First-principles data

ZnNi2O4 (I41/a, #88) by PBEsol -> lattice constant a 5.784 Å, lattice constant c 8.116 Å
iron tetraboride (Pnnm, #58) by PBEsol -> lattice constant a 4.479 Å, lattice constant b 5.274 Å, lattice constant c 2.992 Å, density 4.655 g/cm³, mean distance to the nearest neighbour 1.760 Å, shortest distance between two atoms 1.702 Å [experiment: a = 4.579, b = 5.298, c = 2.999 Å (orthorhombic Pnnm, single crystal X-ray diffraction, on the paper's own axes)]
NbMoV2S8 (Pmmm, #47) by PBE -> lattice constant a 3.250 Å, lattice constant b 8.259 Å, lattice constant c 8.331 Å, density 4.064 g/cm³, mean distance to the nearest neighbour 2.351 Å, mean distance from V to its 6 nearest neighbours 2.363 Å
Y2ScAlO6 (R3, #146) by r²SCAN -> lattice constant a 5.427 Å, lattice constant c 13.51 Å